First-principles data

In experiments on CeVO3 (Pnma), the volume is 11.87 Å³/atom (diffraction).
Task: estimate the r2SCAN+U result for cerium(III) vanadium(III) oxide (CeVO3) (Pnma).
Answer: average volume per atom 12.0 Å^3/atom

In experiments on Ir (A1 (fcc), Fm-3m), the work function is 5.03 eV (thermionic emission).
Q: What does r2SCAN give for the (331) surface plane of fcc iridium (Fm-3m)?
A: The work function is 5.08 eV.

Task: estimate the r2SCAN result for Sr4ZnSi7 (P3m1).
Answer: formation energy -0.44 eV per atom

Q: What does r2SCAN's bands fitted to HSE06's (with spin-orbit coupling) give for Ca5Sb2Te2 (Cmce)?
A: The bandgap of the input band structure (HSE06 with SOC) is 1.06 eV.

Q: What does r2SCAN give for V3GaB8 (P6/mmm)?
A: The net magnetic moment μ is 0.00 μB/atom.

Task: estimate the HSE06 result for LaB3O6 (R3).
Answer: formation energy -2.86 eV per atom

Q: What does r2SCAN give for BeSiO3 (Ibam) (temperature: 300)?
A: The maximum directional lattice thermal conductivity at 300 K from the Boltzmann transport equation with r2SCAN is 38.37 W m⁻¹ K⁻¹, the Tr(κL)/3 of the isotopically pure material at 300 K (BTE, r2SCAN functional) is 31.61 W m⁻¹ K⁻¹, the four-phonon scattering rate of heat-carrying phonons normalized to their total rate at 300 K (Boltzmann equation, r2SCAN functional) is 8.5 %, the phonon MFP at 50% of cumulative κL at 300 K from the Boltzmann transport equation with r2SCAN is 95.1 nm, the aa component of the lattice thermal conductivity tensor at 300 K (BTE with r2SCAN force constants) is 38.37 W m⁻¹ K⁻¹ and the BTE-calculated b-direction phonon thermal conductivity κph at 300 K in r2SCAN is 25.85 W m⁻¹ K⁻¹.

Task: estimate the r2SCAN result for CsAlSe2 (C2/c).
Answer: formation energy -1.40 eV per atom

Task: estimate the r2SCAN result for LiLu2AgMg8S12 (P1).
Answer: formation energy -1.71 eV per atom

Task: estimate the r2SCAN result for SrPd2Al2 (P4/nmm).
Answer: net magnetic moment μ 0.00 μB/atom

Task: estimate the r2SCAN result for LiGa2Al4SnAs7 (R3m).
Answer: formation energy -0.53 eV per atom

Task: estimate the r2SCAN result for BaZnI4 (P21/c).
Answer: ρ_calc 4.56 g/cm^3, formation energy with respect to competing phases 35 meV per atom and energy of cohesion 2.79 eV per atom

Q: What does r2SCAN give for Se5S (P2/c)?
A: The net magnetic moment μ is 0.00 μB/atom.

Q: What does r2SCAN give for CaY3Sc4Te8 (R-3m)?
A: The average volume per atom is 27.6 Å^3/atom.

Q: What does r2SCAN give for MgSc2Zr2N5 (Immm)?
A: The elastic shear modulus is 169 GPa and the modulus of elasticity in tension is 404 GPa.

Q: What does r2SCAN+D4 give for ZrPo2Te3 (Cmcm)?
A: The net magnetic moment μ is 0.00 μB/atom.

Q: What does r2SCAN give for the (100) surface plane of Ba7Ru8O24 (Pm-3m)?
A: The surface energy is 0.98 J/m^2.

Task: estimate the r2SCAN result for LiMgB3C3 (P6322).
Answer: net magnetic moment μ 0.00 μB/atom

Q: What does Boltzmann equation in r2SCAN+U give for NaPb2Zn2V3O12 (I41/acd) (temperature: 300)?
A: The r2SCAN+U average phonon linewidth-to-frequency ratio at 300 K is 6.4 % and the relative coherence contribution to the lattice thermal conductivity at 300 K (r2SCAN+U) is 64 %.

Task: estimate the PBEsol result for Fe6Be3Ga2Si5 (P4/mmm).
Answer: formation energy -0.37 eV per atom

Q: What does r2SCAN, for the best-conducting or the mean polarisation give for TiW3 (Fm-3m) (remark: above a zero of ε1 at 1.90 eV that is too damped to count)?
A: The lowest plasmon energy ħω_p (highest-conductivity or averaged polarization) is 15.47 eV.

Q: What does r2SCAN give for YTh3C2As2 (R-3m)?
A: The computed band gap is 0.00 eV.

Task: estimate the r2SCAN result for the (110) surface plane of TaWReBe (F-43m).
Answer: surface energy 2.25 J/m^2

Q: What does r2SCAN give for PtAu2Al6 (Immm)?
A: The average volume per atom is 17.8 Å^3/atom.